DFT results

1. IrSn2 (Fm-3m, No. 225): r2SCAN volume 21.5 Å³/atom; vs experiment: volume = 21.22 Å³/atom (diffraction)
2. Nb5Ge3C (P63/mcm, No. 193): r2SCAN rigidity modulus 112 GPa, Young's modulus (Y) 283 GPa